First-principles data

In$_2$GeSe (I$\bar{4}$2d)
functional: hybrid DFT (HSE06)
formation enthalpy: -0.30 eV/atom

Zn5Te4Se (I-4)
functional: hybrid DFT (HSE06)
calculated bandgap: 2.29 eV

CaBe13 (Fm-3c)
functional: DFT (r2SCAN)
magnetic moment per atom: 0.00 μ_B/atom

LiPr2OsO6 (P21/c)
functional: DFT (r2SCAN)
remark: 4f moments left out
magnetic moment per atom: 0.00 μ_B/atom

dolomite (CaMg(CO$_3$)$_2$)
functional: r2SCAN+rVV10
average volume per atom: 10.5 A^3/atom
experimental value: volume = 10.65 Å³/atom (diffraction)

K$_2$Ga$_2$Sb$_2$O$_7$ (P$\bar{3}$m1)
functional: DFT (r2SCAN)
modulus of elasticity in shear: 22 GPa
modulus of elasticity in tension: 57 GPa

stannite Ag$_2$ZnSnS$_4$
functional: r2SCAN, of the electrons alone, at long wavelengths
birefringence δ: 0.063
optical refractive index: 2.632

LaHI$_2$ (P6$_3$/mmc)
functional: HSE06+D3
magnetic moment per atom: 0.00 μ_B/atom

PrRh6P4 (P-6), (11-21) surface
functional: DFT (r2SCAN)
surface formation energy: 1.45 J m-2

Ag$_2$CuP$_4$O$_{12}$ (C2/c)
functional: r2SCAN+U
remark: the magnetic order is undecided
largest atomic magnetic moment: 0.77 μB
magnetisation μ$_{0M}$: 0.05 T
energy gain of the FM state over the most stable alternative spin configuration: 0.0 meV per magnetic atom

NaInTe$_2$ (I4/mcm)
functional: DFT (r2SCAN)
calculated bandgap: 1.02 eV

CdGaSbS (Pmn21), temperature: 300
functional: Boltzmann equation in the hybrid HSE06
average lattice thermal conductivity at 300 K (HSE06): 8.7 W m⁻¹ K⁻¹
phonon thermal conductivity κ$_{ph}$ in the direction where it is lowest, from the Boltzmann equation with HSE06 at 300 K: 7.24 W m⁻¹ K⁻¹
max/min LTC anisotropy at 300 K (DFT-HSE06 + BTE): 1.36
mode-averaged relative phonon linewidth ⟨Γ/ω⟩ (HSE06 + BTE, 300 K): 1.19 %
proportion of lattice thermal conductivity due to interband phonon tunnelling at 300 K (Boltzmann transport, HSE06): 0.55 %

Ca$_2$FeO$_3$Cl (P4/nmm)
functional: DFT (r2SCAN)
calculated density: 3.63 g/cc
energy relative to the most stable decomposition products: 3 meV/atom
atomisation energy per atom: 5.27 eV/atom

Cu$_2$GeTe$_2$Se (Imm2)
functional: Boltzmann equation in the hybrid HSE06
remark: without scattering by electrons; metallic, and in good metals electrons carry most of the heat; the lattice part leaves out scattering by electrons, so may be too high
max/min LTC anisotropy at 300 K (DFT-HSE06 + BTE): 1.11
phonon thermal conductivity κ$_{ph}$ in the direction where it is lowest, from the Boltzmann equation with HSE06 at 300 K: 5.15 W m⁻¹ K⁻¹
average lattice thermal conductivity at 300 K from the Boltzmann transport equation (HSE06): 5.48 W m⁻¹ K⁻¹

TaPt (Pmma)
functional: DFT (PBEsol)
bulk modulus: 270 GPa

AgMg$_2$InTe$_4$ (I$\bar{4}$2m)
functional: a fit to the RPA's screening (on r2SCAN's bands)
screening wave vector: 1.11 Å⁻¹